DFT results

formula & symmetry & case & functional & remark & result & lab value \\
\hline
cubic Laves phase LaRh$_{2}$ & - & - & SCAN & - & volume 18 Å³ per atom & volume = 18.63 Å³/atom (diffraction) \\
NaCl-type yttrium monosulfide & - & - & revPBE & - & volume 22 Å³ per atom & volume = 20.65 Å³/atom (diffraction) \\
CaMn$_{2}$O$_{4}$ & Pbcm, #57 & - & PBEsol & - & volume 11 Å³ per atom & volume = 10.64 Å³/atom (2 K, diffraction) \\
CsBa$_{2}$SnS$_{4}$Cl & P2$_{1}$/c, #14 & - & HSE06, corrected for spin-orbit coupling & - & formation energy -1.7 eV per atom & - \\
Bi4GeTe7 & P-3m1 & - & PBE & - & calculated least direct gap 0.65 eV & band gap = 0.21 eV (powder, temperature dependence of resistivity in the intrinsic region) \\
CsAg$_{5}$Te$_{3}$ & P4$_{2}$/mnm, #136 & - & revPBE+D3 & - & lattice constant a 14.432 Å; lattice constant c 4.474 Å & a = 14.67, c = 4.6 Å \\
cadmium germanium phosphide chalcopyrite & - & - & r2SCANh & of the electrons alone, at long wavelengths & refractive index 3.16; birefringence 0.0132 & refractive index = 3.15 (chalcopyrite, at 10600 nm), size of the birefringence = 0.0135 (at 2100 nm, optically positive, prism) \\
rock salt tin(II) telluride & Fm$\bar{3}$m, #225 & - & optB86b-vdW & - & lattice constant a 6.358 Å & a = 6.33 Å \\
Nowotny–Juza lithium zinc nitride & - & - & r2SCANh & - & volume 10 Å³ per atom & volume = 9.67 Å³/atom (diffraction) \\
carobbiite (potassium fluoride) & - & - & vdW-DF3-opt2 & - & elastic constant C33 77.1 GPa; elastic constant C44 13.0 GPa; elastic constant C66 13.0 GPa & C44 = 12.5 GPa (rocksalt) \\
EuZn$_{2}$P$_{2}$ & P$\bar{3}$m1, #164 & - & optB88-vdW & - & volume 20 Å³ per atom & - \\
SrMg3SiN4 & I41/a & - & vdW-DF-cx & - & calculated least direct gap 2.89 eV & - \\
Fe7C3 & Pnma & - & HSEsol & - & lattice constant a 4.249 Å; lattice constant b 7.071 Å; lattice constant c 12.306 Å & a = 4.537, b = 6.892, c = 11.913 Å (diffraction, on the paper's own axes) \\
cubic ferroferric oxide & - & - & vdW-DF-cx & - & lattice constant a 8.294 Å & a = 8.4 Å (approximate value) \\
tetragonal bismuth chloride oxide & - & at the r2SCAN+rVV10 geometry & HISS & - & calculated least direct gap 4.70 eV & smallest direct gap = 3.5 eV (298 K, optical absorption) \\
YAuGe & P6$_{3}$mc, #186 & - & B3LYP & - & lattice constant a 4.489 Å; lattice constant c 7.510 Å & a = 4.41, c = 7.309 Å (diffraction) \\
perovskite barium stannate & - & with r2SCAN cell and atomic positions & AFQMC & in a supercell of 10 atoms, carried to the infinite crystal by the RPA & volume 14 Å³ per atom & volume = 13.87 Å³/atom (diffraction) \\
pyrite-type NiSe2 & Pa-3 & - & vdW-DF3-opt2 & - & formation energy -0.3 eV per atom & formation enthalpy = -108.9 kJ/mol (298 K, quoted from Gmelin's Handbook of Inorganic Chemistry) \\
AlB2-type chromium diboride & - & - & vdW-DF2 & - & spin moment of Cr 1.33 μB & ordered moment = 0.5 μB (for Cr, in a cycloidal order, by neutron scattering, on a very thin sample) \\
Ba$_{6}$Al$_{4}$(B$_{6}$O$_{13}$)(B$_{6}$O$_{14}$)(BO$_{3}$)$_{2}$ & P$\bar{1}$, #2 & with r2SCAN cell and atomic positions & G0W0@r2SCAN & - & calculated least direct gap 7.58 eV & - \\
spinel ZnGa2O4 & Fd-3m & - & r2SCAN & - & lattice constant a 8.337 Å & a = 8.34 Å (H1_1 (spinel type), diffraction) \\
potassium ferrite & Pbca, #61 & - & r2SCANh & - & calculated band gap 4.2 eV & - \\
thiospinel zinc thiochromite & - & - & LAK & - & calculated least direct gap 1.49 eV & - \\
thallium bismuth sulfide & R$\bar{3}$m, #166 & at the r2SCAN+rVV10 geometry & G0W0@r2SCAN, plus r2SCAN's shift by spin-orbit coupling & - & calculated least direct gap 0.40 eV & band gap = 0.4 eV \\